First-principles data

Within HSE06, tetragonal FrCdP in P4/nmm, tetragonal is found to have a calculated band gap of 0.8 eV. monoclinic BaHfP$_{2}$ in C2/m, monoclinic was studied in TPSS, where its calculated band gap equals 0.0 eV. The (10-10) surface of Hf2ZrC2N in P-3m1 (8.4 Å film) was studied in HSE06, where its calculated band gap equals 0.0 eV. tetragonal Rb$_{2}$Li$_{2}$SeTe in P4mm, tetragonal was studied in LDA, where its calculated band gap equals 2.1 eV. A (10$\bar{1}$1)-oriented surface of delta-Y$_{4}$Zr$_{3}$O$_{12}$ (slab thickness = 9.6 Å) was studied in HSE06, where its calculated band gap equals 5.1 eV. Within r²SCAN, tetragonal K$_{2}$HgSnSe$_{4}$ in I$\bar{4}$2m, tetragonal is found to have a calculated band gap of 2.0 eV. In experiments on K2HgSnSe4 (tetragonal), the band gap is 2.01 eV. Within LDA, tetragonal In$_{2}$AlTe$_{4}$ in I$\bar{4}$2m, tetragonal is found to have a calculated band gap of 0.0 eV. Within HSE06, a (11$\bar{2}$0)-oriented surface of rhombohedral InGa$_{3}$N$_{2}$As$_{2}$ in R3m, rhombohedral (slab thickness = 9.1 Å) is found to have a calculated band gap of 0.5 eV. wolframite-type scandium orthoniobate was studied in GAM, where its calculated band gap equals 3.5 eV. As measured, it has a band gap of 4.8 eV (monoclinic wolframite-type, powder, UV-vis diffuse reflectance). A (11$\bar{2}$0)-oriented surface of rhombohedral La$_{2}$CoAlO$_{6}$ in R$\bar{3}$, rhombohedral (slab thickness = 10.7 Å) was studied in HSE06, where its calculated band gap equals 3.2 eV. Within PBEsol, the (010) facet of Ge₃SSeTe in Cm, No. 8 (d_slab = 4.0 Å) is found to have a calculated band gap of 0.9 eV. Within HSE06, a (0001)-oriented surface of rhombohedral PtAu$_{8}$Ag$_{6}$ in R$\bar{3}$, rhombohedral (slab thickness = 11.6 Å) is found to have a calculated band gap of 0.0 eV.